1. ordered CdS0.2Te0.8 (space group R3m): hybrid DFT (HSE06) calculated Eg^dir 1.123 eV
2. CaF2 (space group Fm-3m), initial space group: Immm: PBEsol+D3 calculated Eg^dir 7.625 eV [expt.: smallest direct gap = 11.7 eV (fluorite, single crystal, Γ15-Γ1 interband transition, above exciton peak, reflection spectra)]
3. AgSb3S6 (space group C2/m): hybrid DFT (HSE06) calculated Eg^dir 0.623 eV
4. CsSn2F5 (space group I4/mmm): hybrid DFT (HSE06) calculated Eg^dir 4.016 eV
5. Cs4Sn3PbSb4 (space group P3m1), -0.8% equibiaxial strain in (10-10): GW (G₀W₀@r²SCAN) calculated Eg^dir 0.517 eV
6. TaRhSn (space group F-43m): DFT (r2SCAN) calculated Eg^dir 1.672 eV
7. Pb2Hg4Se3S3 (space group P1): BEEF-vdW (remark: doubtful: it relaxed to a cell whose proportions differ from the given one's by over 8%) calculated Eg^dir 1.322 eV
8. Mg3STe2 (space group P-3m1), +2% equibiaxial strain in (10-10): DD-r²SCANH calculated Eg^dir 2.355 eV
9. Au2CdSiTe4 (space group I-42m): hybrid DFT (HSE06) calculated Eg^dir 0.376 eV, hole effective mass (harmonic mean over directions) 0.098 m0
10. SrMg3O4 (space group Cmmm): DFT-LDA calculated Eg^dir 3.440 eV
11. CaCd2Zn2Te5 (space group R3m): LAK calculated Eg^dir 1.320 eV
12. MgAg2SnTe4 (space group I-42m): MS0 calculated Eg^dir 0.240 eV
13. ordered CuIn0.5Ga0.5O2 (space group C2/m): evGW0@r²SCAN calculated Eg^dir 2.163 eV
14. 1T-HfSe2 (space group P-3m1), shear strain of +1.2% between the [1-100] and [11-20] directions: DFT-LDA calculated Eg^dir 1.233 eV [expt.: unstrained HfSe2 (1T, P-3m1): smallest direct gap = 2.02 eV (reflectivity)]
15. CsSrIrH6 (space group F-43m): r²SCAN+SOC calculated Eg^dir 3.055 eV
16. AlPS2Se2 (space group C2): hybrid DFT (HSE06) calculated Eg^dir 2.783 eV
17. RbBiSe2 (space group R-3m): DFT (PBEsol) calculated Eg^dir 1.425 eV
18. LiSnAs (space group R-3m): B1WC calculated Eg^dir 0.322 eV
19. CaCu2GeS4 (space group I222): DFT (r2SCAN) calculated Eg^dir 1.674 eV
20. Sc2In2Ga3N7 (space group R3m), in the unit cell of Sc2In2Al3N7: r²SCAN+D3(BJ)-ATM calculated Eg^dir 1.519 eV
21. PdTl2F6 (space group Fm-3m): B1WC calculated Eg^dir 3.193 eV
22. CuAlCOCl4 (space group P-1), under uniaxial strain of -0.5% in the [100] direction: HSE06+D3(BJ) (remark: doubtful: the cell may not be fully relaxed) calculated Eg^dir 5.560 eV
23. Al3NAs2 (space group I-4m2), +4.5% biaxial strain in the (001) plane, other dimensions held: evGW0@r²SCAN calculated Eg^dir 1.386 eV
24. NaAgF2 (space group P63/mmc): evGW0@r²SCAN calculated Eg^dir 5.150 eV
25. Bi2ScAlO6 (space group R3), +1.5% biaxial strain in (0001), no Poisson relaxation: N12-SX calculated Eg^dir 4.394 eV
26. Mg3Te2Se (space group Immm): DD-RSH-CAM+SOC calculated Eg^dir 1.278 eV
27. ordered Ga0.4Al0.6N (space group R3m), -2.4% equibiaxial strain in (0001): evGW0@r²SCAN calculated Eg^dir 4.774 eV [expt.: Ga0.4Al0.6N (alloy, wurtzite, P63mc): band gap = 4.72 eV (film, 295 K, optical transmission)]
28. delafossite YCuO2 (space group R-3m), -1% equibiaxial strain in (11-20): vdW-DF3-opt1 calculated Eg^dir 2.705 eV
29. MgCN2 (space group P63/mmc): B3LYP calculated Eg^dir 5.792 eV
30. CsZn4P2As (space group P4/mmm): MVS calculated Eg^dir 1.058 eV
31. Hg3S2Se (space group P31m): r²SCAN0 calculated Eg^dir 1.038 eV
32. CdSiF6 (space group R-3), -2% equibiaxial strain in (10-10): DD-PBE0 calculated Eg^dir 11.57 eV